With PET-MAD-S 1.6+D3(BJ) (machine-learned potential), we obtain for P2Te3 (space group C2/m) an average volume per atom of 26.9 Å³ per atom. Calculations on rhombohedral SiP (space group R-3m) (+1% (0001) biaxial strain) with rev-vdW-DF2 yield an average volume per atom of 20.8 Å³ per atom. As measured, unstrained SiP (Cmc21) has a volume of 20.64 Å³/atom (293 K, diffraction). With DFT-LDA, we obtain for monoclinic Sc3SeS (space group P2/m) an average volume per atom of 19.4 Å³ per atom. With BLYP, we obtain for triclinic AgAuCd2Ga2Te6 (space group P1) an average volume per atom of 36.1 Å³ per atom. With DFT-LDA, we obtain for orthorhombic YAl intermetallic (space group Cmcm) an average volume per atom of 23.1 Å³ per atom. Calculations on In3Ga2P4Sb (space group R3m) (+0.8% biaxial strain in the (0001) plane) with hybrid DFT (HSE06) yield an average volume per atom of 25.5 Å³ per atom. With DFT (r2SCAN), we obtain for half-Heusler MgAuSn an average volume per atom of 22.3 Å³ per atom. In experiments on it, the volume is 21.95 Å³/atom (diffraction). Calculations on In2Al2As3N (space group Amm2) with PET-OMAD-S (machine-learned potential) yield an average volume per atom of 21.7 Å³ per atom. With hybrid DFT (HSE06), we obtain for Zr4SiGe (space group Imma) an average volume per atom of 19.8 Å³ per atom. Calculations on monoclinic Ba2MgCdAu4Zn4 (space group C2/m) with DFT (r2SCAN) yield an average volume per atom of 22.6 Å³ per atom. Calculations on tetragonal ordered Cd0.5Zn0.5S (space group P-4m2) (external pressure of 1 GPa) with optPBE-vdW yield an average volume per atom of 22.9 Å³ per atom. Calculations on Ti3S4Te2 (space group P-3m1) with DFT-LDA yield an average volume per atom of 20.0 Å³ per atom. Calculations on cubic yttrium aluminum nitride (Y3AlN) (space group Pm-3m) (+1.6% (111) biaxial strain) with r2SCAN+rVV10 yield an average volume per atom of 22.1 Å³ per atom. With optPBE-vdW, we obtain for cubic lanthanum gallium carbide (La3GaC) (space group Pm-3m) an average volume per atom of 28.0 Å³ per atom. With r2SCAN+D3(BJ), we obtain for triclinic potassium zinc fluoride (K3ZnF6) (space group P-1) (+1.5% (001) biaxial strain) an average volume per atom of 16.1 Å³ per atom. Calculations on tetragonal barium palladium zinc arsenide (BaPdZnAs2) (space group I-4m2) with MS-B86bl yield an average volume per atom of 22.1 Å³ per atom. Calculations on cubic AuCu4Ag intermetallic (space group F-43m) with PET-OMat-S (machine-learned potential) yield an average volume per atom of 13.9 Å³ per atom. Calculations on cubic Au3In intermetallic (space group Pm-3m) with DFT (r2SCAN) yield an average volume per atom of 18.4 Å³ per atom. In the lab, Au3In (Pmmn) shows a volume of 17.98 Å³/atom (diffraction). With r2SCAN-L, we obtain for trigonal ordered Hf0.75Ti0.25P (space group P3m1) an average volume per atom of 17.4 Å³ per atom. Calculations on monoclinic AlNbO4 with DFT-LDA yield an average volume per atom of 11.5 Å³ per atom. With MACE-MPA-0 (machine-learned potential), we obtain for Zr4N3O (space group Cmmm) an average volume per atom of 12.4 Å³ per atom. With OFR2, we obtain for tetragonal CoNi2Ga3 intermetallic (space group P4/mmm) (external pressure of 6 GPa) an average volume per atom of 11.3 Å³ per atom. Calculations on orthorhombic SrAl2TeSe3 (space group Aem2) with DFT (PBEsol) yield an average volume per atom of 27.5 Å³ per atom. Calculations on rhombohedral LaZnPO (space group R-3m) (-3% [11-20] uniaxial strain) with DFT (r2SCAN) yield an average volume per atom of 18.2 Å³ per atom.